First-principles data

compound & symmetry & case & functional & remark & volume [Å³/atom] & experiment \\
\hline
ordered Na$_{0.5}$Li$_{0.5}$NbS$_{2}$ & #164 & - & TM & - & 16.5 & - \\
NbCr3C2N2 & C2/m & - & PBEsol & - & 8.8 & - \\
CuAlSSe & #24 & +3% biaxial strain parallel to (010) & SevenNet-l3i5 (machine-learned potential) & - & 20.8 & - \\
VTi$_{2}$Si$_{2}$C$_{5}$ & #156 & -1.5% biaxial strain parallel to (11$\bar{2}$0) & HSE06 & doubtful & 11.3 & - \\
silica (SiO$_{2}$) & #180 & [0001] axis strained uniaxially by +2.4% & non-SCC DFTB (tight binding) & - & 13.1 & unstrained SiO2 (P6222): volume 13.23 Å³/atom (diffraction) \\
SnPt$_{3}$Te$_{8}$ & #12 & - & optB88-vdW & - & 28.5 & - \\
In$_{3}$Ga$_{4}$BN$_{8}$ & #156 & - & PET-OMAD-S (machine-learned potential) & - & 12.2 & - \\
α-Mg2V2O7 & P21/c & -1% uniaxial strain along [010] & LDA & - & 11.4 & unstrained Mg2V2O7 (P21/c): volume 11.74 Å³/atom (diffraction) \\
ThCr$_{2}$Ge$_{2}$ & #139 & 7.5 GPa & PBEsol & - & 16.8 & - \\
SrPb$_{4}$Se$_{4}$S & #71 & -3% biaxial strain parallel to (100) & HSE06 & - & 28.0 & - \\
VCd$_{3}$ & #221 & - & MACE-MPA-0 (machine-learned potential) & - & 19.8 & - \\
In$_{5}$P$_{2}$Bi$_{2}$Sb & #5 & +1.5% biaxial strain parallel to (001) & PET-OMAD-S (machine-learned potential) & - & 32.0 & - \\
MoPt$_{5}$ & #123 & - & PET-OMat-S (machine-learned potential) & - & 15.5 & - \\
YPt$_{2}$Sn & #194 & [1$\bar{1}$00] axis strained uniaxially by +1.5% & r²SCAN & - & 20.3 & - \\
LuCo$_{3}$CuC & #191 & - & PET-OMat-S (machine-learned potential) & - & 11.9 & - \\
Al$_{2}$BN$_{2}$Sb & #156 & - & MACE-MPA-0 (machine-learned potential) & - & 13.2 & - \\